Simulation summary

LaPd₄Al₃ [C2/m], (0001) biaxial strain, ε = -1%
functional: PET-OMat-S (machine-learned potential)
average volume per atom: 17.8 Å3/atom

CO₂ [P4₂/mnm]
functional: HSE06+D3
remark: doubtful: two programs disagree under rVV10
average volume per atom: 15.2 Å3/atom
experiment: CO2 (Pa-3): volume = 14.82 Å³/atom (150 K, diffraction)

scheelite-type BaMoO₄, (001) biaxial strain, ε = +1.5%
functional: PET-OMat-S (machine-learned potential)
average volume per atom: 17.7 Å3/atom
experiment: unstrained BaMoO4 (I41/a): volume = 16.67 Å³/atom (298 K, diffraction)

WNi7 [P-6m2], -1.5% uniaxial strain along [1-100]
functional: SOGGA11
average volume per atom: 12.1 Å3/atom

Ba₂CoAuN [P4/mmm], (001) biaxial strain, ε = +0.5%
functional: PBEsol
average volume per atom: 22.6 Å3/atom

NaLa2TaO6 [P21/c], -0.5% biaxial strain in the (001) plane
functional: r2SCAN
average volume per atom: 13.8 Å3/atom

PbCd2STe2 [Imm2], +0.5% biaxial strain in the (001) plane
functional: r2SCAN
average volume per atom: 35.3 Å3/atom

SbOBr [P4/nmm], +1.5% biaxial strain in the (001) plane
functional: rev-vdW-DF2
average volume per atom: 20.2 Å3/atom